First-principles data

Compound	Symmetry	experiment	Method	Remark	Mean atomic volume [Å³ per atom]
VRh3	Pm-3m	volume 13.66 Å³/atom (diffraction)	SevenNet-0 (machine-learned potential)	-	13.9
InAlS2Se	Cmc21	-	PET-OMAD-S+D3(BJ) (machine-learned potential)	-	22.0
CrZn4	I4/m	-	DFT-PBEsol	-	13.9
K3Au3As2	R-3m	-	DFT-r2SCAN	-	27.7
Hf3Si	Pm-3m	-	DFT-PBEsol	-	18.8
InAu3Sb	Pmmn	-	PET-MAD-S 1.6 (machine-learned potential)	-	21.4
ordered YCdAl0.25Ga0.75	Imm2	-	PET-OMat-S (machine-learned potential)	-	22.8
Hf2VGe2	P4/mbm	-	DFT-PBEsol	-	16.8
AgZnCdTlS4	I-4	-	WC	-	23.8
ScCo2Ga3	Cmcm	-	SCAN+rVV10	doubtful: the cell isn't fully relaxed	14.2
Li2BaCd2Si2	C2/m	-	PET-OMat-S (machine-learned potential)	-	22.6
Zr4CuGa	P4/mcc	-	r2SCAN+rVV10	-	19.6
ordered Ba0.25Sr0.5Ca0.25O	P4/mmm	-	DFT (LDA)	-	16.8
AuAlSe2	I-42d	-	CAM-B3LYP	-	24.5
In2BiSb	P-4m2	-	MACE-MPA-0 (machine-learned potential)	-	37.7
Na2H6PtO6	P-3	volume 9.33 Å³/atom (diffraction)	r2SCAN+D3(BJ)	-	8.7